{"compound": "C15 Cr2Nb", "space_group": "Fd-3m", "system": "at a pressure of 1.5 GPa", "method": "mBEEF", "volume [Å³/atom]": 13, "experimental value": "Cr2Nb (Fd-3m) at ambient pressure: volume 14.13 Å³/atom (diffraction)"}
{"compound": "TaNaO2", "space_group": "P63/mmc", "method": "mTASK", "hole mass (harmonic mean over directions) [m_e]": 0.687}
{"compound": "Sr2HfSnS6", "space_group": "P4mm", "method": "TASK", "density of states within about 0.2 eV of the Fermi level [states/eV per atom]": 0.084}
{"compound": "Cr3V3Ge2", "space_group": "R32", "method": "optB88-vdW", "remark": "doubtful: it includes the strain energy of another functional's geometry", "formation energy [eV/atom]": -0.2}
{"compound": "ZnSeO4", "space_group": "I41/a", "system": "+1.5% [100] uniaxial strain, lateral dimensions fixed", "method": "rev-vdW-DF2", "median energy of the optical transitions [eV]": 8.223}
{"compound": "Ti5MoCo4", "space_group": "P4/mmm", "system": "+0.75% biaxial strain in the (001) plane", "method": "DFT (PBEsol)", "calculated band gap [eV]": 0.0}
{"compound": "CdHg3STe3", "space_group": "Amm2", "system": "on the lattice of MgHg3STe3", "method": "N12", "bulk modulus [GPa]": 43}
{"compound": "Cu2Sr3O5", "space_group": "Cmmm", "method": "DFT (r2SCAN)", "volume [Å³/atom]": 14}
{"compound": "Pd6TiSc", "space_group": "P4/mmm", "system": "+2% biaxial strain parallel to (001)", "method": "DFT (PBEsol)", "volume [Å³/atom]": 15}
{"compound": "Ni4Mo", "space_group": "R-3m", "system": "fixed MoPd4 cell", "method": "DFT (r2SCAN)", "magnetic moment [μB/atom]": 0.6}
{"compound": "PdBaS2", "space_group": "Cmcm", "system": "biaxially strained by -3% in the (001) plane, cell otherwise fixed", "method": "hybrid DFT (HSE06)", "electron effective mass [m_e]": 0.49}
{"compound": "Al6TiCo", "space_group": "P-6m2", "system": "fixed CoCuAl6 cell", "method": "DFT (r2SCAN)", "density of states within about 0.2 eV of the Fermi level [states/eV per atom]": 0.362}
{"compound": "In2ZrTi3C2", "space_group": "P-3m1", "method": "optB88-vdW", "density of states within about 0.4 eV of the Fermi level [states/eV per atom]": 0.395}
{"compound": "Zn2RbCsSbP", "space_group": "P-3m1", "method": "vdW-DF3-opt1", "remark": "doubtful: it includes the strain energy of another functional's geometry", "formation energy [eV/atom]": -0.4}
{"compound": "Ni2Ir2GeSi", "space_group": "P4mm", "method": "hybrid DFT (HSE06)", "elastic constant C33 [GPa]": 386.3, "elastic constant C44 [GPa]": 65.42, "Poisson's ratio (Hill average)": 0.388, "longitudinal speed of sound in a polycrystal [km/s]": 4.996, "transverse speed of sound in a polycrystal [km/s]": 2.140, "elastic Debye temperature [K]": 309.8}
{"compound": "Ni2La3N6", "space_group": "I4/mmm", "system": "fixed La3Ni2O6 cell", "method": "hybrid DFT (HSE06)", "density of states within about 0.4 eV of the Fermi level [states/eV per atom]": 0.694}
{"compound": "SiC", "space_group": "P-4m2", "method": "DFT (r2SCAN)", "formation energy [eV/atom]": 0.6, "experimental value": "SiC (phase not stated): formation enthalpy -0.338 eV/atom (298 K)"}
{"compound": "KLiMnO2", "space_group": "C2/m", "system": "spins ferromagnetic", "method": "DFT (PBEsol)", "remark": "doubtful: the gap is so narrow that the bands may be inverted", "hole mass (harmonic mean over directions) [m_e]": 1.911}
{"compound": "Pb3SrTa2Se9", "space_group": "P-3m1", "method": "DFT (r2SCAN)", "formation energy [eV/atom]": -0.7}
{"compound": "PdMnSeS3", "space_group": "Cm", "system": "+1.6% [010] uniaxial strain", "method": "r2SCAN+rVV10", "volume [Å³/atom]": 19}
{"compound": "Pb3SeTe2", "space_group": "I4/mmm", "method": "SevenNet-0 (machine-learned potential)", "formation energy [eV/atom]": -0.5}
{"compound": "InScNa2Cl6", "space_group": "R3", "method": "DFT (PBEsol)", "calculated band gap [eV]": 2.5}
{"compound": "Cd2PbSSe2", "space_group": "Cm", "system": "fixed HgCd2SSe2 cell", "method": "TASK", "electron effective mass [m_e]": 0.62}
{"compound": "P8TeSe11", "space_group": "P1", "method": "MACE-MPA-0+D3(BJ) (machine-learned potential)", "formation energy [eV/atom]": 0.0}
{"compound": "Mg3ZnSTeSe2", "space_group": "Amm2", "method": "DFT (PBEsol)", "remark": "doubtful", "mean electronic relative permittivity": 5.599, "long-wavelength refractive index (mean over directions)": 2.366}
{"compound": "ZrBa2GeO6", "space_group": "P4/mmm", "system": "P4/mmm configuration, 33% heteroatomic pairs", "method": "rigid-ion Morse (force field)", "energy relative to the Fm-3m order [meV/atom]": 34.34}
{"compound": "WMoS3Se", "system": "sheet, +2% uniaxial strain in its plane, at right angles to a shortest lattice vector, other dimensions held", "method": "HISS", "remark": "doubtful", "ionization potential [eV]": 6.5}
{"compound": "Cu5Ni3", "space_group": "P4mm", "method": "SevenNet-l3i5 (machine-learned potential)", "volume [Å³/atom]": 11}
{"compound": "Na2AuGaF6", "space_group": "C2/m", "system": "+1% biaxial strain in the (100) plane", "method": "M05-2X", "calculated band gap [eV]": 8.2}
{"compound": "Mn2PtPdNi2", "space_group": "P4/mmm", "method": "DFT (PBEsol)", "formation energy [eV/atom]": 0.0}
{"compound": "NiFeCu2Co6", "space_group": "Amm2", "method": "DFT (r2SCAN)", "magnetic moment [μB/atom]": 1.4}
{"compound": "FeBe4Ge", "space_group": "F-43m", "method": "DFT (r2SCAN)", "bulk modulus [GPa]": 159}